| formula | symmetry | case | method | remark | result | measured |
|---|---|---|---|---|---|---|
| SrAl | Pm-3m | - | GGA-PBEsol | doubtful | density of states N(E) averaged over approximately E<sub>F</sub> ± 0.2 eV 0.622 states/eV per atom; mean carrier speed at the Fermi energy 6.414 10⁵ m/s | - |
| Mo<sub>2</sub>O<sub>3</sub> | R-3c | +1.5% uniaxial strain parallel to [11-20] | GGA-PBEsol | - | frequency of the lowest Γ-point optical mode (negative values denote imaginary frequencies) 241.8 1/cm | - |
| CuPd<sub>2</sub>Zn | Fm-3m | under biaxial strain of +1.6% in the (110) plane | r²SCAN | without LO-TO splitting | maximum zone-center phonon frequency (no LO-TO splitting) 214 1/cm | - |
| InSb2GaAlAs5 | Cm | - | r²SCAN | - | frequency of the highest optical mode at Γ in the computed cell 343.6 1/cm | - |
| FeNaO<sub>6</sub>Br | P312 | - | GGA-PBEsol | - | enthalpy of formation -0.67 eV/atom | - |
| MgCdZn3Se5 | R3m | on the lattice of MgCdZn3S5 | r²SCAN | - | computed band gap E<sub>g</sub> 2.11 eV | - |
| CdMg<sub>6</sub>O<sub>7</sub> | I4/mmm | - | SevenNet-0 (machine-learned potential) | - | VRH shear modulus G 75.91 GPa; Young's modulus (Voigt–Reuss–Hill average) 194.7 GPa; elastic tensor component C<sub>11</sub> 266.9 GPa; elastic tensor component C<sub>12</sub> 87.11 GPa; elastic tensor component C<sub>13</sub> 100.1 GPa; elastic tensor component C<sub>33</sub> 234.3 GPa | - |
| BiRuTa | F-43m | - | GGA-PBEsol | doubtful | mean clamped-ion dielectric constant 22.14; average κ<sub>L</sub> at 300 K 12.89 W m-1 K-1; mean phonon thermal conductivity κ<sub>ph</sub> at 300 K, excluding phonon-isotope scattering 12.97 W m-1 K-1; orientationally averaged refractive index in the long-wavelength limit 4.705 | - |
| InSbSe | Pm | - | PET-OMAD-S+D3(BJ) (machine-learned potential) | - | cell volume per atom 30.2 A^3/atom | - |
| AlNb<sub>2</sub>C | R-3m | - | r2SCAN+SOC | - | cell volume per atom 14.8 A^3/atom | - |
| rhombohedral Al<sub>4</sub>C<sub>3</sub> | - | under uniaxial strain of -1.5% in the [1-100] direction, other dimensions fixed | r²SCAN | - | elastic strain energy 2.907 meV atom⁻¹; σ (uniaxial, tension positive) -5.493 GPa | - |
| BiZnI | Cmcm | - | LDA | - | enthalpy of formation -0.37 eV/atom | - |
| SnGeN<sub>2</sub> | I-42d | same cell size and shape as ZnGeN<sub>2</sub> | GGA-PBEsol | - | density of states N(E) averaged over approximately E<sub>F</sub> ± 0.2 eV 0.273 states/eV per atom | - |
| Sn<sub>3</sub>Mn<sub>4</sub>Ba<sub>4</sub>Ge | I4mm | - | GGA-PBEsol | not the ground state | cell volume per atom 27.9 A^3/atom | - |
| SrBe2As2 | I4/mmm | - | r²SCAN | - | cell volume per atom 18.6 A^3/atom | - |
| half-Heusler IrTiAs | F-43m | - | HSE | - | cell volume per atom 16.9 A^3/atom | - |
| B4N2PAs | R3m | - | r²SCAN | - | cell volume per atom 9.2 A^3/atom | - |
| Al<sub>2</sub>ZnSc<sub>3</sub> | P4/mmm | - | GGA-PBEsol | - | ρλ figure of merit for basal-plane transport 16.41 10⁻¹⁶ Ω m²; ρλ along the c-axis 25.99 10⁻¹⁶ Ω m²; Poisson's ratio ν<sub>H</sub> in the Hill approximation 0.259; polycrystalline P-wave velocity 6.200 km/s; transverse wave speed c<sub>T</sub> in a polycrystalline solid 3.536 km/s; Debye temperature from elastic wave velocities 442.3 K | - |
| PtAgCaGe<sub>2</sub> | I-4m2 | - | GGA-PBEsol | - | density ρ 8.457 g/cm³; nearest-neighbor distance averaged over all atoms 2.662 Å; unit-cell parameter a 4.333 Å; cell length c 10.21 Å; mean distance d<sub>avg</sub> of the 4 nearest atoms from the Ag site 2.537 Å | - |
| Ti<sub>2</sub>ZrNb<sub>3</sub>N<sub>6</sub> | P4/mmm | - | PET-OMat-S (machine-learned potential) | - | elastic tensor component C<sub>44</sub> 76.82 GPa; Poisson's ratio ν<sub>H</sub> in the Hill approximation 0.305; polycrystalline P-wave velocity 7.672 km/s; transverse wave speed c<sub>T</sub> in a polycrystalline solid 4.065 km/s; Debye temperature from elastic wave velocities 611.4 K | - |
| HgPt<sub>2</sub>Fe | P4/mmm | - | GGA-PBEsol | - | density of states N(E) averaged over approximately E<sub>F</sub> ± 0.2 eV 0.593 states/eV per atom; mean carrier speed at the Fermi energy 5.048 10⁵ m/s; spin polarisation near the Fermi level -47.42 %; VRH shear modulus G 55.55 GPa; Young's modulus (Voigt–Reuss–Hill average) 152.0 GPa; elastic tensor component C<sub>11</sub> 304.0 GPa | - |
| Ag<sub>2</sub>CuZr | I4/mmm | - | r²SCAN | without LO-TO splitting | maximum zone-center phonon frequency (no LO-TO splitting) 204 1/cm | - |
| Ca3Cu2Zn2P4 | P-3m1 | - | r²SCAN | - | computed band gap E<sub>g</sub> 0.18 eV | - |
| Hg2Zn3S2Te3 | R3m | - | PET-OMat-S (machine-learned potential) | - | frequency of the lowest Γ-point optical mode (negative values denote imaginary frequencies) 16.22 1/cm | - |
| CuPN<sub>2</sub> | I-42d | +1.6% uniaxial strain parallel to [001] | GGA-PBEsol | - | cell volume per atom 9.5 A^3/atom | - |
| TiRu | Pnma | - | PET-OMat-S (machine-learned potential) | - | cell volume per atom 15.1 A^3/atom | TiRu (Pm-3m): volume = 14.47 Å³/atom (diffraction) |
| Pt<sub>2</sub>Ru<sub>4</sub>NbTa | I4/mmm | - | HSE | - | elastic tensor component C<sub>33</sub> 456.0 GPa; elastic tensor component C<sub>44</sub> 245.1 GPa; Poisson's ratio ν<sub>H</sub> in the Hill approximation 0.244; polycrystalline P-wave velocity 6.093 km/s; transverse wave speed c<sub>T</sub> in a polycrystalline solid 3.543 km/s; Debye temperature from elastic wave velocities 479.3 K | - |
| Zn2SCl2 | P-3m1 | - | optB88-vdW | - | bulk modulus K 42 GPa | - |
| h-ScN | P63/mmc | - | GGA-PBEsol | without LO-TO splitting | maximum zone-center phonon frequency (no LO-TO splitting) 503 1/cm | ScN (Fm-3m): highest zone-centre phonon = 340.7 cm⁻¹ (film, spectroscopic ellipsometry) |
| In4As2NP | Cm | +3% uniaxial strain along [001], other dimensions held | HSE | - | elastic strain energy 6.990 meV atom⁻¹; σ (uniaxial, tension positive) 3.145 GPa | - |
| Ga<sub>2</sub>S<sub>2</sub>Se | Imm2 | - | HSE | - | computed minimum vertical band gap 1.853 eV | - |
| AlRh<sub>2</sub>Mg | P4/mmm | - | mBEEF | - | cell volume per atom 13.7 A^3/atom | - |